PBEsol predicts that tetrataenite (FeNi) (at 10 GPa) has a ΔV/V of -4.215 %.

AM05 predicts that Al2As2Ga3P3 in #160 has a calculated VBM–CBM gap of 1.18 eV.

PET-OMat-S (machine-learned potential) gives Fe2CoPt5 in P4/mmm (remark: without LO-TO splitting) a highest phonon wavenumber at q = 0 (without LO–TO splitting) of 206 1/cm.

PBEsol predicts that O2Si in #119 ((100)-plane biaxial strain: +1.5%, cell clamped out of plane) has a nearest-neighbor distance averaged over all atoms of 1.632 Å, a shortest bond length from Si to its first coordination sphere of 1.626 Å and a maximum first-shell Si–neighbour separation r_max of 1.642 Å.

CHGNet 0.3.0 (machine-learned potential) gives delafossite PdCoO2 in R-3m (-3% uniaxial strain along [1-100]) a V/N of 10.7 Å3/atom.

revTPSS predicts that SrPd2As2 in I4/mmm has an average DOS within approximately ±0.2 eV of the Fermi level of 0.380 states/eV per atom.

LDA gives KScTi2O6 in Amm2 a ΔHf of -3.26 eV/atom.

In experiments on N4Si3 (amorphous), the electron mass is 0.5 m_e (film, approximate value). GFN1-xTB (tight binding) predicts that β-N4Si3 (ε_biax = +1.5% in the (0001) plane) has an average electron effective mass of 1.23 mₑ.

PBEsol gives AlGaP2 in #160 (ε_biax = +2.4% in the (0001) plane) a lattice constant a of 3.950 Å, a unit cell dimension c of 18.67 Å, a density of 3.133 g cm⁻³, a nearest-neighbor distance averaged over all atoms of 2.367 Å, a shortest bond length from Ga to its first coordination sphere of 2.366 Å and a maximum first-shell Ga–neighbour separation r_max of 2.401 Å.

In the lab, K5AuO2I2 (Pbam) shows a volume of 27.84 Å³/atom (diffraction). PBEsol gives K5AuO2I2 in Pbam a V/N of 27.0 Å3/atom.

r2SCAN+rVV10 gives 1T-TiS2 in P-3m1 (+2% biaxial strain in the (0001) plane) a strain energy per atom of 7.864 meV/atom and a mean in-plane stress σ∥ (positive = tensile) of 3.439 GPa.

r2SCAN gives BaPbRu2O6 in I-42m a magnetic moment of 0.42 μB per atom.

LDA predicts that 1T-RhTe2 has a ΔHf of -0.36 eV/atom.

HSE06 predicts that Ge5SnN8 in Pm (+1% biaxial strain in the (100) plane) has a calculated minimum vertical band gap of 2.617 eV.

PBE gives Cu3Pd5 in #139 (keeping the Cu3Ni5 lattice) an average DOS within approximately ±0.2 eV of the Fermi level of 0.605 states/eV per atom.

PBE gives Ba3O9SnTi2 in #25 (+0.8% axial strain in the [100] direction) a lattice constant a of 4.109 Å, a unit-cell parameter b of 12.13 Å, a unit cell dimension c of 4.188 Å, a density of 6.126 g cm⁻³, a nearest-neighbor distance averaged over all atoms of 2.137 Å and a shortest bond length from Sn to its first coordination sphere of 2.055 Å.